r²SCAN predicts that CeRhPd₆ in No. 123 has a volume per atom of 16.1 Å³ per atom.

r²SCAN gives In₂(CN₂)₃ in No. 182 a volume per atom of 14.0 Å³ per atom.

r²SCAN gives LaZnSi in No. 187 a volume per atom of 22.6 Å³ per atom.

HSE06 predicts that Mg15Zn4O19 in C2/m has a volume per atom of 9.4 Å³ per atom.

r²SCAN predicts that β-BaZn₂P₂ has a volume per atom of 21.3 Å³ per atom. When BaZn2P2 (I4/mmm) is measured, the volume is 21.37 Å³/atom (diffraction).

r2SCAN+rVV10 predicts that YBO₃ (yttrium borate) in No. 167 has a volume per atom of 11.8 Å³ per atom. As measured, YBO3 (Cmcm) has a volume of 10.89 Å³/atom (diffraction).

r2SCANh predicts that Ba₂₃HgMo₈O₄₈ in No. 2 has a volume per atom of 16.5 Å³ per atom.

r²SCAN predicts that Mg₁₂Pt₉Zn₄ in No. 216 has a volume per atom of 16.8 Å³ per atom.

r²SCAN predicts that AgCr₂F₇ in No. 74 has a volume per atom of 13.9 Å³ per atom.

r²SCAN predicts that NaMgZnAlTe₄ in No. 7 has a volume per atom of 32.8 Å³ per atom.

r2SCAN+rVV10 predicts that InPa2O6 in P-3m1 has a volume per atom of 14.0 Å³ per atom.

r²SCAN gives Na₂Ta₅N₈ in No. 10 a volume per atom of 11.7 Å³ per atom.

r²SCAN predicts that BaCuSeCl in No. 129 has a volume per atom of 24.7 Å³ per atom.

HSE06 predicts that Tl₂Sr₁₁Zn₂₃O₃₆ in No. 1 has a volume per atom of 12.6 Å³ per atom.

HSEsol gives Cu₁₆Cd₈Si₇PoTe₃₂ in No. 111 a volume per atom of 27.7 Å³ per atom.

r2SCAN+U+rVV10 predicts that Ruddlesden–Popper K₂La₂Ti₃O₁₀ has a volume per atom of 13.1 Å³ per atom.

r2SCAN+rVV10 gives CoTaTe₄ in No. 31 a volume per atom of 25.5 Å³ per atom.

HSEsol gives NaCuMgTe2 in P3m1 a volume per atom of 26.7 Å³ per atom.

r²SCAN gives TiAu₁₂ in No. 204 a volume per atom of 17.8 Å³ per atom.

r²SCAN predicts that CsMg₄B₃N₆ in No. 2 has a volume per atom of 15.9 Å³ per atom.

r2SCAN+U predicts that Cu₂NiTi₃O₈ in No. 212 has a volume per atom of 10.7 Å³ per atom.

r2SCAN+rVV10 gives BaLa₁₆As₁₅ in No. 225 (no spin) a volume per atom of 26.3 Å³ per atom.

r²SCAN gives LaNi₃Al₂ in No. 129 a volume per atom of 17.1 Å³ per atom.

r2SCANh gives zinc blende ruthenium nitride (no spin) a volume per atom of 11.5 Å³ per atom.